DFT results

[r2SCAN] V3C [Cmcm, no. 63]: λ = 0.309, electron mean free path λ (300 K) = 6.490 nm
[r2SCAN+rVV10] TiWSTe3 [Cm, no. 8]: maximum phonon frequency at Γ (simulation cell) = 361.4 cm^-1
[PBEsol] InGaAl2O6 [R-3, no. 148], +0.5% uniaxial strain along [0001]: softest optical mode frequency at q = 0 (negative if unstable) = 119.1 cm^-1, mean κ_lat (T = 300 K) = 9.120 W/mK, κL perpendicular to c at 300 K = 10.13 W/mK, κph ∥ c at 300 K = 7.106 W/mK, average κL at 300 K (isotopically pure) = 9.139 W/mK
[PET-MAD-S 1.6 (machine-learned potential)] CdZn5S4Te2 [Cm, no. 8]: ΔHf = -0.80 eV/atom
[ωB97X] MgHg4O5 [I-4, no. 82]: calculated bandgap energy = 4.50 eV
[PBEsol] TiCu2Zn [Fm-3m, no. 225], on the lattice of ZrCu2Zn: elastic constant C44 = 72.29 GPa, Poisson's ratio from the Hill-averaged bulk and shear moduli = 0.299
[optB88-vdW] Au2Ni4In2BC [I4/mmm, no. 139] (remark: doubtful: it includes the strain energy of another functional's geometry): ΔHf = 0.20 eV/atom
[rVV10] boron nitride [P-6m2, no. 187], -1.5% uniaxial strain along [1-100]: calculated smallest direct gap = 4.474 eV [measured: BN (hexagonal (h-BN), P63/mmc): smallest direct gap 6.4 eV (film, 300 K, photocurrent spectroscopy)]
[RPA@r2SCAN] La2PdZnO6 [R-3, no. 148] (remark: doubtful: it includes the strain energy of another functional's geometry): ΔHf = -2.37 eV/atom
[MS0] bismuth selenochloride [P3m1, no. 156]: calculated smallest direct gap = 1.623 eV
[MACE-MPA-0 (machine-learned potential)] Ca2InSbO6 [C2/m, no. 12], +0.8% biaxial strain in the (100) plane: strain-induced change in total energy = 1.393 meV atom⁻¹, mean in-plane stress (negative in compression) = 2.105 GPa
[HSE06] Sc3Pd2Ga [P4/mmm, no. 123]: calculated bandgap energy = 0.00 eV